{"compound": "MnBr3", "space_group": "R3", "method": "HSE06 hybrid DFT", "calculated electronic band gap [eV]": 0.76}
{"compound": "CaNiF5", "space_group": "C2/c", "method": "r2SCAN+U", "magnetization M [μ_B/atom]": 0.00}
{"compound": "NaO2", "space_group": "P21/c", "method": "DFT (PBE)", "atomic volume [A^3/atom]": 14.1, "measured": "NaO2 (Pnnm): volume 13.53 Å³/atom (diffraction)"}
{"compound": "ordered Na0.5Li0.5VO3", "space_group": "#5", "method": "PET-MAD, harmonic (on a structure that the potential relaxed and DFT didn't)", "MLIP-predicted lowest ω_opt(Γ) (< 0 if imaginary) [cm-1]": 72, "highest Γ-point phonon frequency without LO-TO splitting (machine-learning potential) [cm-1]": 968, "MLIP-predicted frequency of the softest cell-doubling mode (negative for an unstable mode) [cm-1]": 27, "imaginary soft-mode frequency from an ML potential (most negative value, 0 if none) [cm-1]": 0, "maximum phonon frequency (machine-learning potential) [cm-1]": 1002, "first moment of the normalised phonon DOS from a machine-learned potential [cm-1]": 376}
{"compound": "Mg3SiS4Br2", "space_group": "#62", "method": "HSE06 hybrid DFT", "calculated minimum direct energy gap [eV]": 4.90}
{"compound": "BaCd2P2", "space_group": "#139", "method": "HSEsol", "calculated electronic band gap [eV]": 0.51, "measured": "BaCd2P2 (P-3m1): band gap 1.51 eV (extrapolated with Varshni's formula, for 0 K, by photoluminescence)"}
{"compound": "K3SiTe3", "space_group": "C2/m", "method": "r2SCAN meta-GGA", "density [g/cm³]": 3.32, "formation energy ΔEcp relative to the most competing phases [meV atom⁻¹]": -93, "cohesive energy Ec [eV atom⁻¹]": 2.99, "measured": "density 3.37 g/cm³ (monoclinic, calculated from X-ray cell)"}
{"compound": "SrTiF4", "space_group": "#141", "method": "r2SCAN meta-GGA", "atomic volume [A^3/atom]": 13.6}
{"compound": "Ti2SnB", "space_group": "P63/mmc", "method": "r2SCAN meta-GGA", "E_form [eV atom⁻¹]": -0.56}
{"compound": "LuCoAl", "space_group": "#166", "system": "no spin", "method": "r2SCAN meta-GGA", "atomic volume [A^3/atom]": 16.3}
{"compound": "TlLuS2", "space_group": "#166", "method": "r2SCAN+rVV10", "atomic volume [A^3/atom]": 24.6}
{"compound": "W2Ir6B", "space_group": "#164", "method": "r2SCAN meta-GGA", "atomic volume [A^3/atom]": 13.9}